First-principles data

compound, symmetry, system, theory, result, experiment
sphalerite-type CdTe, -, uniaxial strain ε = -2.4% along [110], PET-OMat-S+D3(BJ) (machine-learned potential), E_strain 1.923 meV per atom; stress along the uniaxial loading direction (positive for tension) -0.800 GPa, -
Cu1 In1 S1 Se1, Pmm2, -, HSEsol, theoretical direct band gap 0.852 eV, "Cu1 In1 S1 Se1 (I-42d): band gap = 1.25 eV (powder, diffuse reflectance)"
MoSi3C4, P3m1, -, DFT (PBEsol), lowest zone-centre optic mode frequency (negative when imaginary) 74.02 cm^-1, -
MgHgS2, R3m, -2.4% uniaxial strain along [11-20], GW (G0W0 from PBEsol), theoretical band gap E_g 1.51 eV, -
ScAlB2N4, Pm, on the lattice of GaAlB2N4, PBE0, theoretical direct band gap 5.113 eV, -
intermetallic MnFe₂Pd₄Ni₅, Pmm2, -, DFT (r2SCAN), average DOS within approximately ±0.4 eV of the Fermi level 0.572 states/eV per atom; electron spin polarization in an energy window around E_F -50.13 %; max. atomic spin moment m_s 3.752 μB, -
TlScS2, P63/mmc, -, PET-OMAD-S (machine-learned potential), mean atomic volume 22.2 Å³/atom, -
ordered HfS₁.₂₅Se₀.₇₅, -, 2D sheet, hybrid DFT (HSE06), EA 4.87 eV, -
S1 Se1 Sn1 Zn1, P6̄m2, under 1 GPa, HSE06@PBE, theoretical band gap E_g 1.55 eV, -
PtNiGeSi, Pm, +2% biaxial strain in the (010) plane, DFT (PBE), mean atomic volume 14.8 Å³/atom, -
Cd3Zn2S5, R3m, -2% uniaxial strain along [11-20], PET-OMat-S (machine-learned potential), mean atomic volume 23.5 Å³/atom, -
Co6HfZr2Si6, C2/m, -0.8% biaxial strain in the (001) plane, DFT (r2SCAN), longest Zr bond length in the first coordination shell 3.043 Å; out-of-plane strain normal to (001) 0.499 %, -
Al1 B3 P2 Sb2, Amm2, -, DFT (r2SCAN), theoretical band gap E_g 0.00 eV, -
cubic perovskite SrRuO₃, -, -, DFT (PBEsol), average DOS within approximately ±0.2 eV of the Fermi level 0.594 states/eV per atom; electron spin polarization in an energy window around E_F 8.03 %; max. atomic spin moment m_s 0.752 μB, "SrRuO3 (perovskite, Pnma): ordered moment = 1.4 μB (for Ru, neutron diffraction)"
rhombohedral CsGeCl₃, -, (0001) plane strained biaxially by +1.5%, GW (G0W0 from LDA), theoretical band gap E_g 3.88 eV, -
NaO (sodium oxide), P6̄2m, "-2.4% biaxial strain parallel to (112̄0), zero out-of-plane strain", DFT (PBE), E_strain 6.537 meV per atom; direction-averaged in-plane stress σ_ip (positive for tension) -3.254 GPa, -
SnSeS, -, sheet, DFT (LDA), EA 5.52 eV, -
Ge1 O7 Si1 Y2, Cm, (010) plane strained biaxially by +1%, HSE06@PBE, theoretical band gap E_g 6.08 eV, -
ScNbO4, P21, -, DFT (PBE), mean atomic volume 11.2 Å³/atom, -
PbZnTe₂ (lead zinc telluride), R3̄m, -, DFT (PBE), formation energy -0.26 eV per atom, -
Pt1 S1 Se1, Cm, -, rVV10, bulk modulus 53 GPa, -
Ga2InAsSb2, I-4m2, -, DFT (PBEsol), formation energy 0.05 eV per atom, -
LiNaTa2O6, R3, -, SevenNet-l3i5 (machine-learned potential), mean atomic volume 11.7 Å³/atom, -
alpha-Ti, P63/mmc, +1.5% biaxial strain in the (0001) plane, DFT (r2SCAN), average DOS within approximately ±0.2 eV of the Fermi level 0.912 states/eV per atom; Fermi-surface average of v_F 3.172 10⁵ m/s; E_strain 5.149 meV per atom; direction-averaged in-plane stress σ_ip (positive for tension) 3.101 GPa, -